DFT results

PBE run on ordered MgSn0.5Si0.5N2 (space group I-4), -1.5% equibiaxial strain in (100) finished: volume = 12.3 Å³ per atom
r2SCAN run on HfSeTe, freestanding sheet, in-plane ε_xx = ε_yy = +1.2% finished: energy relative to the unstrained cell = 2.489 meV/atom, mean in-plane stress, positive in tension = 0.927 N/m
Stillinger-Weber (force field) run on ordered HgS0.5Se0.5 (space group P-4m2), uniaxial [001] strain of +0.5% finished: lowest optical phonon at the zone centre (negative if imaginary) = 69.79 cm⁻¹
rev-vdW-DF2 run on ZnFeSe2 (space group P-4m2), uniaxial [001] strain of +1% finished: lattice constant a = 3.959 Å, lattice constant c = 5.429 Å, density = 5.447 g/cm³, mean distance to the nearest neighbour = 2.482 Å, shortest distance from Se to its first shell of neighbours = 2.482 Å, longest distance from Se to its first shell of neighbours = 2.482 Å
PBEsol run on Co5Pd3 (space group C2/m) finished: lattice constant a = 8.502 Å, lattice constant b = 2.604 Å, lattice constant c = 8.946 Å, density = 10.48 g/cm³, mean distance to the nearest neighbour = 2.507 Å, β of the conventional cell = 100.9 °
MACE-MPA-0 (machine-learned potential) run on CdSnSSe (space group P4/mmm) (remark: without LO-TO splitting) finished: top optical phonon = 143 cm⁻¹
vdW-DF-cx run on CaFeOS (space group Cmc21), -1.5% equibiaxial strain in (001) finished: largest spin moment on one atom = 2.942 μB
rSCAN run on Cd4Hg2S3Se3 (space group P3m1) (remark: doubtful: it includes the strain energy of another functional's geometry) finished: energy of formation = -0.58 eV per atom
r2SCAN run on WMoS4, sheet finished: electron affinity = 4.19 eV
PET-OMat-S (machine-learned potential) run on AuGaBi2 (space group P3m1) (remark: without LO-TO splitting) finished: top optical phonon = 156 cm⁻¹
PBE run on CoPt (space group Pm-3m) finished: volume = 13.7 Å³ per atom [lab value: CoPt (P4/mmm): volume = 13.34 Å³/atom (diffraction)]
GFN1-xTB (tight binding) run on GeSi3 (space group P-4m2), +2.4% biaxial strain in the (100) plane (remark: without LO-TO splitting) finished: top optical phonon = 418 cm⁻¹ [lab value: Si0.75Ge0.25 (diamond-type random alloy, Fd-3m): highest zone-centre phonon = 502 cm⁻¹ (film, 300 K, Raman scattering)]
rev-vdW-DF2 run on TiTe2 (space group P63/mmc), lattice fixed to that of MoTe2 finished: theoretical band gap = 0.00 eV [lab value: unstrained TiTe2 (P-3m1): band gap = 0 eV (metallic, no gap)]
PBE run on Ti3C2Sn MAX phase (space group P63/mmc) finished: density of states within about 0.4 eV of the Fermi level = 0.345 states/eV per atom
PBE run on ordered CdS0.5Se0.5 (space group P3m1) finished: lowest optical phonon at the zone centre (negative if imaginary) = 38.31 cm⁻¹
MACE-MPA-0 (machine-learned potential) run on Al (space group Fm-3m) finished: bulk modulus = 82 GPa [lab value: bulk modulus = 75 GPa (293 K)]
r2SCAN+D3(BJ)-ATM run on NbV2O6 (space group P-3m1) finished: spin polarisation near the Fermi level = 100 %, largest spin moment on one atom = 1.280 μB
GW (G0W0@PBE) run on YScO3 (space group P3m1) finished: theoretical smallest direct gap = 6.023 eV
PBEsol run on Ru3Rh (space group Pm-3m), +2% equibiaxial strain in (110) finished: lowest optical phonon at the zone centre (negative if imaginary) = 76.71 cm⁻¹
PBE run on Sc2AlAs3 (space group Immm) finished: energy of formation = -0.90 eV per atom
PBE run on hcp Cu (space group P63/mmc), uniaxial [11-20] strain of +1% (remark: without LO-TO splitting) finished: top optical phonon = 239 cm⁻¹
PBE run on TiMo3Se4Te4 (space group P3m1) finished: density of states within about 0.4 eV of the Fermi level = 0.327 states/eV per atom
PBEsol run on ZrSi3O8 (space group Fmm2), +3% equibiaxial strain in (100) finished: energy relative to the unstrained cell = 14.84 meV/atom, mean in-plane stress, positive in tension = 4.057 GPa
PBE+D3(BJ) run on ordered PtSe1.5Te0.5 (space group P-3m1), +1% equibiaxial strain in (0001) finished: density of states within about 0.4 eV of the Fermi level = 0.319 states/eV per atom, energy relative to the unstrained cell = 2.222 meV/atom, mean in-plane stress, positive in tension = 1.772 GPa
PET-OMAD-S (machine-learned potential) run on fluorite-type MgF2, uniaxial [110] strain of -1% finished: energy relative to the unstrained cell = 0.113 meV/atom, uniaxial stress, positive in tension = -0.395 GPa
PBE run on B2 AuMn (space group Pm-3m) (remark: not the ground state; without LO-TO splitting) finished: top optical phonon = 162 cm⁻¹
PBE+U run on SrVB3O7 (space group Cmme) finished: energy of formation = -2.97 eV per atom
PBEsol run on 15R-ZnS, uniaxial [11-20] strain of -3.6% finished: volume = 18.9 Å³ per atom [lab value: unstrained ZnS (15-layer polytype, R3m): volume = 19.85 Å³/atom (diffraction)]
PBEsol run on CaHfAs2 (space group R-3m) finished: energy of formation = -1.16 eV per atom
SevenNet-l3i5 (machine-learned potential) run on Ni2TlSe2 (space group I4/mmm) finished: energy of formation = -0.28 eV per atom
PBE+D3(BJ) run on ZnGeN2 (space group P-6m2) finished: density of states within about 0.2 eV of the Fermi level = 0.371 states/eV per atom
PBE run on B2 TiAu finished: bulk modulus = 134 GPa